## Ba2AuSe2Br (R-3m)
DFT (PBEsol) results
formation energy: -1.46 eV/atom

## AlAuCuGa (No. 216)
PET-OMat-S (machine-learned potential) results
remark: doubtful: the cell is unstable against strain in DFT
elastic constant C11: 71.82 GPa
elastic constant C12: 106.7 GPa
elastic constant C44: -14.18 GPa

## CoNiSi2 (No. 4)
WC results
density of states within about 0.2 eV of the Fermi level: 0.405 states/eV per atom

## Co6MnMo (No. 187)
r²SCAN+rVV10 results
remark: doubtful
density of states within about 0.2 eV of the Fermi level: 0.964 states/eV per atom
spin polarisation near the Fermi level: -21.42 %
largest spin moment on one atom: 3.378 μB

## W2TiSe6 (P-6m2)
rVV10 results
volume: 22.4 Å³/atom

## CrCsO6S (No. 149)
mBEEF results
hole mass (harmonic mean over directions): 1.502 m_e
largest spin moment on one atom: 1.242 μB

## Cr2B (Fddd), +1.5% uniaxial strain along [100]
DFT (PBEsol) results
energy relative to the unstrained cell: 3.202 meV/atom
uniaxial stress, positive in tension: 7.554 GPa

## Zn4NiAgGa2 (P4/mmm)
hybrid DFT (HSE06) results
remark: doubtful: it includes the strain energy of another functional's geometry
formation energy: 0.01 eV/atom

## Rb2Li4UO6 (P-3m1)
DFT (r2SCAN) results
remark: doubtful
mean electron effective mass: 8.32 m_e

## ZrW2TiC4 (C2/m), +0.8% biaxial strain in the (001) plane
PET-OMAD-S (machine-learned potential) results
volume: 10.8 Å³/atom

## Ag2Sb2SeS5 (Cm), at 3 GPa
hybrid DFT (HSE06) results
calculated band gap: 0.00 eV

## Cu2DyLaSi2 (No. 164)
DFT (r2SCAN) results
net magnetic moment: 0.79 μB/atom

## C2Li2N2SSe (No. 1)
SevenNet-0 (machine-learned potential) results
volume: 22.9 Å³/atom

## Ge4STe3 (R3m), +1% biaxial strain in the (0001) plane, other dimensions held
hybrid DFT (HSE06) results
calculated band gap: 0.47 eV

## Pd6SbTa (No. 123)
DFT (r2SCAN) results
calculated band gap: 0.00 eV

## Cd2Mg2SSe3 (No. 156)
MACE-MPA-0 (machine-learned potential) results
remark: without LO-TO splitting
highest zone-center phonon frequency: 335 cm-1

## Cs3SbO4 (Imm2)
HLE17 results
mean electron effective mass: 0.65 m_e

## AsBi2Te (No. 166)
PET-OMat-S (machine-learned potential) results
formation energy: -0.04 eV/atom

## ZrO2 (R-3m)
r²SCAN+D3(BJ) results
calculated smallest direct gap: 4.590 eV
experiment: ZrO2 (monoclinic, P21/c): smallest direct gap = 5.3 eV (electron energy loss spectroscopy)

## CHfTa2 (No. 65)
HSE03 results
calculated band gap: 0.00 eV

## FeHfPd6 (No. 123)
hybrid DFT (HSE06) results
density of states within about 0.2 eV of the Fermi level: 0.190 states/eV per atom
spin polarisation near the Fermi level: 5.15 %
largest spin moment on one atom: 3.912 μB

## hcp Ar
MVS results
calculated smallest direct gap: 10.38 eV
experiment: Ar (solid, Fm-3m): band gap = 14.16 eV (4.2 K, exciton absorption series limit)

## Ni2PtRu7 (No. 156)
optB86b-vdW results
density of states within about 0.2 eV of the Fermi level: 1.081 states/eV per atom

## C2CaO6Sn (No. 148), ε_biax = -1.5% in the (0001) plane
SevenNet-l3i5 (machine-learned potential) results
volume: 13.5 Å³/atom

## AsTeU (No. 129)
hybrid DFT (HSE06) results
net magnetic moment: 0.71 μB/atom
experiment: AsTeU (I4/mmm): saturation moment per atom = 0.43 μB (magnetization)

## Eu2Re3B6 (C2/c)
PBE+U results
volume: 12.5 Å³/atom

## Cd3HgTe4 (Pc)
hybrid DFT (HSE06) results
density: 6.156 g/cm³
mean distance to the nearest neighbour: 2.841 Å
lattice constant a: 8.040 Å
lattice constant b: 9.280 Å
lattice constant c: 8.043 Å
β of the conventional cell: 109.5 °

## Al4BaCaO8 (No. 6), ε_biax = -0.75% in the (100) plane
hybrid DFT (HSE06) results
volume: 11.1 Å³/atom

## Mg3PN3 (P63/mmc), at 6 GPa
DFT (r2SCAN) results
volume: 12.3 Å³/atom

## MnRhZr4 (No. 97)
N12 results
volume: 19.1 Å³/atom

## N3Sr3V (No. 63), in the Sr3NbN3 lattice
DFT (PBEsol) results
calculated band gap: 0.64 eV

## CuGa2S4 (No. 164)
hybrid DFT (HSE06) results
density of states within about 0.2 eV of the Fermi level: 0.335 states/eV per atom